{"compound": "CdTe (cadmium telluride)", "system": "+3% biaxial (111) strain at constant perpendicular cell length", "method": "r²SCAN", "lowest zone-centre optic mode frequency (negative when imaginary) [1/cm]": 120.8}
{"compound": "BaSc2ZrO6", "space_group": "P21/c", "method": "MACE-MPA-0 (machine-learned potential)", "lowest zone-centre optic mode frequency (negative when imaginary) [1/cm]": -79.16}
{"compound": "C₆Si₅Zr", "space_group": "P3m1", "method": "PET-OMat-S (machine-learned potential)", "lowest zone-centre optic mode frequency (negative when imaginary) [1/cm]": 48.91}
{"compound": "Hg₂Te₃Zn", "space_group": "I4̄m2", "method": "PET-MAD-S 1.6 (machine-learned potential)", "lowest zone-centre optic mode frequency (negative when imaginary) [1/cm]": 22.47}
{"compound": "4H-silicon carbide", "space_group": "P6₃mc", "method": "GGA-PBEsol", "lowest zone-centre optic mode frequency (negative when imaginary) [1/cm]": 188.7, "orientationally averaged electronic relative permittivity ε_r,∞": 7.209, "static refractive index n(0) averaged over directions": 2.685, "double refraction (n_e − n_o)": 0.059, "experimental value": "electronic permittivity 6.56 (4H, in the basal plane), refractive index 2.7 (4H, 298 K); SiC (4-layer polytype, P63mc): size of the birefringence 0.0543 (doped, at 584 nm, interference fringes in a prism)"}
{"compound": "As₂Ga₄PSb", "space_group": "Pmm2", "method": "GFN1-xTB (tight binding)", "lowest zone-centre optic mode frequency (negative when imaginary) [1/cm]": 36.27}
{"compound": "AsGaInP", "space_group": "P3m1", "method": "GGA-PBEsol", "lowest zone-centre optic mode frequency (negative when imaginary) [1/cm]": 51.96}
{"compound": "HfV3O8", "space_group": "P2/m", "method": "CHGNet 0.3.0 (machine-learned potential)", "lowest zone-centre optic mode frequency (negative when imaginary) [1/cm]": 55.47}
{"compound": "hexagonal lithium phosphide", "space_group": "P6₃/mmc", "method": "r²SCAN", "lowest zone-centre optic mode frequency (negative when imaginary) [1/cm]": 132.1}
{"compound": "ZrGeTe", "space_group": "P4/nmm", "system": "-2.4% uniaxial strain along [001]", "method": "r2SCAN+rVV10", "lowest zone-centre optic mode frequency (negative when imaginary) [1/cm]": 84.53}
{"compound": "Al₂As₃Ga", "space_group": "P3m1", "system": "+2.4% biaxial (0001) strain at constant perpendicular cell length", "method": "GGA-PBEsol", "lowest zone-centre optic mode frequency (negative when imaginary) [1/cm]": 59.79}
{"compound": "epsilon-FeSi", "space_group": "P213", "system": "+2.4% uniaxial strain along [001], other dimensions held", "method": "GGA-PBE", "lowest zone-centre optic mode frequency (negative when imaginary) [1/cm]": 198.3}
{"compound": "Cs₂HgTe", "space_group": "Fm3̄m", "method": "GGA-PBEsol", "lowest zone-centre optic mode frequency (negative when imaginary) [1/cm]": 29.84, "orientationally averaged electronic relative permittivity ε_r,∞": 6.632, "static refractive index n(0) averaged over directions": 2.575, "double refraction (n_e − n_o)": 0.000}
{"compound": "AlInSb₂", "space_group": "Pmn2₁", "system": "ε_biax = -0.75% in the (100) plane", "method": "SevenNet-l3i5 (machine-learned potential)", "lowest zone-centre optic mode frequency (negative when imaginary) [1/cm]": 30.13}
{"compound": "FeNi₃Si₂", "space_group": "P3̄m1", "method": "SevenNet-0 (machine-learned potential)", "lowest zone-centre optic mode frequency (negative when imaginary) [1/cm]": 113.4}
{"compound": "Sr2HfPbO6", "space_group": "Fm-3m", "method": "revPBE", "lowest zone-centre optic mode frequency (negative when imaginary) [1/cm]": -173.6}
{"compound": "CuGaO₆Zn₄", "space_group": "P2/m", "method": "SevenNet-l3i5 (machine-learned potential)", "lowest zone-centre optic mode frequency (negative when imaginary) [1/cm]": -123.8}
{"compound": "CuAu-ordered silver indium selenide", "method": "WC", "lowest zone-centre optic mode frequency (negative when imaginary) [1/cm]": 30.65}
{"compound": "BaF₇HSr₃", "space_group": "Amm2", "method": "SevenNet-0 (machine-learned potential)", "lowest zone-centre optic mode frequency (negative when imaginary) [1/cm]": 66.48}
{"compound": "Hf₃N₈Si₃", "space_group": "P6̄", "method": "PET-OMAD-S (machine-learned potential)", "lowest zone-centre optic mode frequency (negative when imaginary) [1/cm]": -25.05}
{"compound": "PbTe₂Zn", "system": "sheet, under an in-plane biaxial strain of +1%", "method": "AM05", "lowest zone-centre optic mode frequency (negative when imaginary) [1/cm]": 18.82}
{"compound": "F₆GeNaTl", "space_group": "F4̄3m", "method": "GGA-PBEsol", "lowest zone-centre optic mode frequency (negative when imaginary) [1/cm]": 65.90}
{"compound": "CoNi₂Ru", "space_group": "F4̄3m", "method": "SevenNet-l3i5 (machine-learned potential)", "lowest zone-centre optic mode frequency (negative when imaginary) [1/cm]": 142.4}
{"compound": "TiNbMo2", "space_group": "C2/m", "system": "+1.5% shear strain between [001] and [010]", "method": "PET-OMat-S (machine-learned potential)", "lowest zone-centre optic mode frequency (negative when imaginary) [1/cm]": 151.2}